Mn3C2 in R-3c, No. 167; LDA; net moment 1.05 μB/atom
La2OS2 in Cmc2_1, No. 36, (010) surface, 15.3 Å thin film; MVS; electron affinity 2.54 eV
Nb2MnPd in P4/mmm, No. 123; r²SCAN+rVV10; density of states within about 0.4 eV of the Fermi level 0.702 states/eV per atom
MnIn2S2Se2 in Cm, No. 8, copper atom occupying a manganese lattice site, 1 out of 4; LDA (remark: doubtful: it includes the strain energy of another functional's geometry); substitution energy 0.89 eV
Rh3Ni2CuAl6 in C2/m, No. 12, (001) surface, 12.4 Å thin film; MACE-MPA-0 (machine-learned potential); surface energy 1.53 J/m2
Nb2W2Se7Te in P1, No. 1, sulfur atom occupying a selenium lattice site (site 3 of 7), 1 out of 14; HSE06+D3(BJ) (remark: doubtful: the cells may differ in a second way, such as a distortion that only some of them made, so their differences needn't come from the stated change); substitution energy -0.56 eV
Sr2Pd in I4/mmm, No. 139, platinum atom occupying a palladium lattice site, 1 out of 9; HSE06; density of states within about 0.4 eV of the Fermi level 0.517 states/eV per atom
theta-TaN, gallium atom occupying a tantalum lattice site, 1 out of 18; SG4 (remark: doubtful: it includes the strain energy of another functional's geometry); substitution energy 4.17 eV
Pb4SnS3Se2 in Imm2, No. 44, (010) surface, 11.9 Å thin film; HISS+SOC; ionization energy 4.81 eV
RbAuCdS2 in Pcca, No. 54, (001) surface, 10.4 Å thin film; PBEsol; surface energy 0.55 J/m2
Fe3Pt2Ni3 in P4mm, No. 99, gallium atom occupying an iron lattice site (next to 6 Fe, 2 Ni and 4 Pt), 1 out of 12; r2SCAN; density of states within about 0.4 eV of the Fermi level 0.700 states/eV per atom; spin polarisation near the Fermi level -61.44 %; net spin moment of the cell 45.41 μB; largest spin moment on one atom 3.262 μB
PdAu2Zn2 in R-3m, No. 166, (10-11) surface, 10.8 Å thin film; HISS; work function 4.12 eV
CuSiO3 in Pmma, No. 51, molybdenum atom occupying a copper lattice site, 1 out of 6; HSE06 (remark: not the ground state); calculated gap between filled and empty levels 0.527 eV; net spin moment of the cell 5 μB; largest spin moment on one atom 2.496 μB
ZrInSn in Cmcm, No. 63, (001) surface, 4.2 Å thin film; r²SCAN+SOC; work function 4.09 eV
In4PAs2Sb in P1, No. 1, neutral copper interstitial defect, 32-atom cell, μi = μi(pure element); r²SCAN+SOC (remark: doubtful: it includes the strain energy of another functional's geometry); defect formation energy 1.62 eV
PbSnO3 in P4mm, No. 99; MACE-MPA-0+D3(BJ) (machine-learned potential); volume 14.0 Å³/atom; vs observed: PbSnO3 (Fd-3m): volume 15.39 Å³/atom (diffraction)